Computed values

Compound & Space group & Case & experiment & Functional & Remark & Volume [Å³ per atom] \\
\hline
In3As2Sb & I-4m2 & - & - & DFT (LDA) & - & 29.6 \\
SnSi2 & I4/mmm & biaxially strained by -1.5% in the (110) plane & - & GFN1-xTB (tight binding) & - & 16.5 \\
CrMoC2S2 & P2/m & - & - & MACE-MPA-0 (machine-learned potential) & - & 13.4 \\
Hf2TiIrSi4 & Pm & -0.75% uniaxial strain along [010] & - & PET-OMAD-S (machine-learned potential) & - & 15.4 \\
SnSSe & Cm & uniaxial strain ∥ [010]: +2% & - & PET-OMat-S+D3(BJ) (machine-learned potential) & - & 24.2 \\
SnMgO2 & P4mm & under an applied pressure of 2 GPa & - & PBE+D3(BJ) & - & 15.8 \\
β′-AgMg & - & under an applied pressure of 2 GPa & AgMg (Pm-3m) at ambient pressure: volume 16.85 Å³/atom (diffraction) & EAM (force field) & - & 19.2 \\
ZnMgS2 & P4/mmm & - & - & DFT-PBE & - & 17.3 \\
HfO2 & P42/nmc & - & HfO2 (P21/c): volume 11.53 Å³/atom (diffraction) & AM05 & - & 10.9 \\
SnSiGe2 & P-4m2 & - & - & optB88-vdW & - & 26.3 \\
CdZnC4N4S4 & I-4 & +1.2% uniaxial strain along [001] & - & PET-OMAD-S (machine-learned potential) & - & 20.5 \\
BAlPSb & P3m1 & - & - & DFT-PBE & - & 19.8 \\
MgLi2SiGe2 & R3m & - & - & PET-OMat-S (machine-learned potential) & - & 19.2 \\
MnCrZn2F10 & P2_1/c & - & - & PBE+U & - & 13.1 \\
GeSi11 & C2 & - & - & r²SCAN+rVV10 & - & 20.2 \\
NiPd2MoGe2 & P-4m2 & biaxially strained by -2.4% in the (100) plane & - & DFT-r2SCAN & - & 14.7 \\
Ag2ZnC4N4S4 & C2/c & -1.5% uniaxial strain along [100] & unstrained Ag2ZnC4N4S4 (C2/c): volume 19.50 Å³/atom (178 K, diffraction) & PET-OMat-S (machine-learned potential) & - & 22.5 \\
ScTaSnAs & Pmmn & - & - & PET-OMAD-S (machine-learned potential) & doubtful: it relaxed to a cell whose proportions differ from the given one's by over 8% & 20.5 \\
Pb2STe & C2/m & uniaxial strain ∥ [001]: -1.5% & - & DFT-PBEsol & - & 29.3 \\
InGa3Sb4 & P3m1 & +3% biaxial strain in the (0001) plane & - & PET-OMat-S (machine-learned potential) & - & 33.2 \\
ZrHf3CN3 & I4mm & - & - & MACE-MPA-0 (machine-learned potential) & - & 11.9 \\
Mo2C (dimolybdenum carbide) & Pbcn & biaxially strained by +2% in the (001) plane & - & DFT-PBE & - & 12.8 \\
Tl2As2HfS6 & P-3 & - & - & DFT-PBE & - & 26.7 \\
VZrN2 & P-3m1 & - & - & DFT-r2SCAN & doubtful & 10.8 \\
Li5BiO & F-43m & - & - & DFT-PBE & - & 17.8 \\
NbTaP2 & Pmm2 & uniaxial strain ∥ [100]: +1% & - & DFT-PBEsol & - & 15.6 \\
LuTaO4 & P-4m2 & at 6 GPa & LuTaO4 (P2/c) at ambient pressure: volume 11.92 Å³/atom (diffraction) & PET-OMAD-S (machine-learned potential) & - & 10.5 \\
BaSrTi2O6 (BST50) & R3m & biaxially strained by -2% in the (0001) plane & - & PET-OMAD-S (machine-learned potential) & - & 11.9 \\
Ge11Sn3 & Cm & - & - & DFT-PBEsol & - & 25.2 \\
CaLiF3 & Cmcm & - & - & PET-MAD-S 1.6 (machine-learned potential) & - & 12.6 \\
CdSe & P63mc & - & - & r²SCAN+D4 & - & 28.5 \\
GeSi5 & P3m1 & - & - & DFT-PBEsol & - & 20.5 \\